[PBE] rhombohedral Sb, biaxially strained by +2% in the (0001) plane: strain energy per atom = 7.303 meV atom⁻¹, ⟨σ∥⟩ (tension positive) = 1.743 GPa
[PET-OMAD-S (machine-learned potential)] bcc Ta, P = 8 GPa: polycrystalline longitudinal sound velocity = 3.718 km/s, transverse wave speed cT in a polycrystalline solid = 1.300 km/s, ΘD (elastic) = 171.3 K; vs experiment: Ta (Im-3m) at ambient pressure: transverse speed of sound = 2.07 km/s (ultrasonic), Debye temperature = 246 K; Ta (bcc (A2), Im-3m) at ambient pressure: longitudinal speed of sound = 4240 m/s
[GLLB-SC] cubic O1 Zn1 (F-43m), +2% [001] uniaxial strain: computed Eg^dir = 2.152 eV; vs experiment: unstrained O1 Zn1 (zinc blende, F-43m): band gap = 3.27 eV
[PBE] fluorite-type LaH2 (Fm-3m), biaxially strained by -0.5% in the (001) plane: average volume per atom = 15 Å^3/atom; vs experiment: unstrained LaH2 (Fm-3m): volume = 15.17 Å³/atom (diffraction)
[PBEsol] cubic Al3 Rh1 (Pm-3m): νH = 0.341, polycrystalline longitudinal sound velocity = 6.353 km/s, transverse wave speed cT in a polycrystalline solid = 3.119 km/s, ΘD (elastic) = 430.8 K
[PBEsol] trigonal ordered Mg0.5Zn0.5O (P3m1), biaxially strained by -1.5% in the (0001) plane: transverse wave speed cT in a polycrystalline solid = 3.108 km/s, ΘD (elastic) = 459.6 K
[PBEsol] villiaumite (NaF): bulk modulus B0 = 49 GPa; vs experiment: bulk modulus = 46.5 GPa (rocksalt, 293 K)
[PET-OMAD-S+D3(BJ) (machine-learned potential)] tetragonal Ge1 Mg1 P2 (I-42d): average volume per atom = 21 Å^3/atom
[LDA] tetragonal Cu1 Ti1 (P4/mmm), in the unit cell of TiGa: electronic DOS in a window of about ±0.2 eV centered on the Fermi energy = 1.310 states/eV per atom, mean magnitude of the group velocity on the Fermi surface = 3.591 10⁵ m/s, largest atomic spin magnetic moment = 0.000 μ_B, direction-averaged ωp = 6.151 eV, bare in-plane plasma frequency ωp,ab = 6.500 eV, free-carrier plasma energy in the c direction = 5.385 eV
[GFN1-xTB (tight binding)] BN (F-43m), -1.5% biaxial strain in the (001) plane (remark: without LO-TO splitting): highest-frequency Γ mode without LO–TO splitting = 1036 cm⁻¹; vs experiment: unstrained BN (zinc blende (cubic), F-43m): highest zone-centre phonon = 1056 cm⁻¹ (Raman scattering)
[PBE] Mo, +1.5% shear, axes [001] and [110] (remark: doubtful): strain energy per atom = 1.203 meV atom⁻¹
[GFN1-xTB (tight binding)] trigonal Al1 B3 P4 (P3m1): average volume per atom = 14 Å^3/atom
[PBEsol] trigonal Ga1 N2 Y1 (P3m1), biaxially strained by -2% in the (0001) plane: a = 3.449 Å, unit-cell edge length c = 5.571 Å, mass density = 5.400 g/cm³, nearest-neighbor distance averaged over all atoms = 2.013 Å, shortest Y–neighbor distance in the first coordination shell = 2.146 Å, d_max from Y to its first coordination shell = 2.305 Å
[PBE] tetragonal Ag1 Cl2 K1 (P4/mmm): average volume per atom = 26 Å^3/atom
[PBE] zinc-blende InP (F-43m), -1.5% uniaxial strain along [001]: average volume per atom = 26 Å^3/atom; vs experiment: unstrained InP (F-43m): volume = 25.03 Å³/atom (diffraction)
[r2SCAN] rock salt YAs (remark: doubtful): intrinsic resistivity at 300 K = 35 μΩ-cm
[HSE06] rock-salt LiCl (Fm-3m), at 2.5 GPa: computed band gap = 8.2 eV; vs experiment: LiCl (NaCl structure, Fm-3m) at ambient pressure: band gap = 9.5 eV (approximate value)
[r2SCAN] trigonal N1 Ta1 W1 (P3m1): bulk modulus B0 = 317 GPa
[r2SCAN] NiAs-type ScTe (P63/mmc): average volume per atom = 26 Å^3/atom
[PBE+D3(BJ)] cubic ordered K0.75Li0.25I (Pm-3m): transverse wave speed cT in a polycrystalline solid = 1.527 km/s, ΘD (elastic) = 148.5 K
[AM05] cubic Nb1 W1 (Pm-3m) (remark: doubtful): mean magnitude of the group velocity on the Fermi surface = 8.210 10⁵ m/s
[PET-OMAD-S (machine-learned potential)] TaW2 (Fmmm): bulk modulus B0 = 253 GPa
[MACE-MPA-0 (machine-learned potential)] orthorhombic As1 Ga1 In1 N1 (Pmm2) (remark: doubtful: it relaxed to a cell whose proportions differ from the given one's by over 8%): average volume per atom = 19 Å^3/atom
[PBEsol] trigonal Ca1 Ga1 H1 Si1 (P3m1) (remark: doubtful): nearest-neighbor distance averaged over all atoms = 2.066 Å